Calculated properties

We ran r²SCAN on aeschynite-type calcium metatantalate and found that its static dielectric constant is 39.8. As measured, CaTa2O6 (phase not stated) has a static permittivity of 21.2 (ceramic, sintered at 1600 C).
We ran r²SCAN on K1 N6 Na1 (#124) and found that its static dielectric constant is 7.1.
We ran r²SCAN on O5 Sc2 Zr1 (#2) and found that its static dielectric constant is 23.0.
When Cl1 S1 Sc1 (#59) is calculated with r²SCAN+D4, the static dielectric constant is 12.2.
We ran r²SCAN+rVV10 on Cl4 Pb1 Sr1 (#31) and found that its static dielectric constant is 18.4.
We ran r²SCAN on Cu1 In5 S8 (#216) and found that its static dielectric constant is 13.2.
We ran r²SCAN on wolframite-type scandium niobate and found that its static dielectric constant is 25.1.
When Zn2SiO4 (I-42m) is calculated with r²SCAN, the static dielectric constant is 6.5. When Zn2SiO4 (R-3) is measured, the static permittivity is 6.6 (polycrystal, millimetre-wave dielectric measurement).